r2SCAN+rVV10 run on Ag2HgO2 in No. 96 finished: atomic volume = 15.7 Å³/atom [experiment: volume 16.05 Å³/atom (diffraction)]
r²SCAN run on Mn2Be17 in R-3m finished: atomic volume = 8.4 Å³/atom
r2SCAN+U run on Ag2WTcO6 in No. 14 finished: atomic volume = 11.6 Å³/atom
HSEsol run on KScCl3 in No. 194 finished: atomic volume = 25.9 Å³/atom
r²SCAN run on PtAu7In2 in Cmmm, no spin finished: atomic volume = 17.9 Å³/atom
r2SCAN+D4 run on B4H4S6 in No. 1 finished: atomic volume = 18.7 Å³/atom
r²SCAN run on Pb3WO6 in No. 160, NM calculation finished: atomic volume = 17.5 Å³/atom
GGA-PBE run on GdC2 in No. 136 finished: atomic volume = 16.0 Å³/atom
HSE06 run on Ba2Lu2O5 in Pbam finished: atomic volume = 17.2 Å³/atom
r²SCAN run on MgSc2S4 thiospinel finished: atomic volume = 21.6 Å³/atom [experiment: volume 21.43 Å³/atom (diffraction)]
r²SCAN run on CdB2O4 in No. 40 finished: atomic volume = 8.8 Å³/atom
r²SCAN run on RbBiO2 in No. 166 finished: atomic volume = 18.6 Å³/atom
r2SCAN+U run on Cd2Mn3O8 in No. 12 finished: atomic volume = 11.3 Å³/atom [experiment: volume 11.22 Å³/atom (diffraction)]
r²SCAN run on CaYNiSi2 in No. 12 finished: atomic volume = 19.7 Å³/atom
GGA-PBE run on Cs2SeS2 in No. 36 finished: atomic volume = 37.3 Å³/atom
r²SCAN run on CoMnN2 in No. 115 finished: atomic volume = 10.2 Å³/atom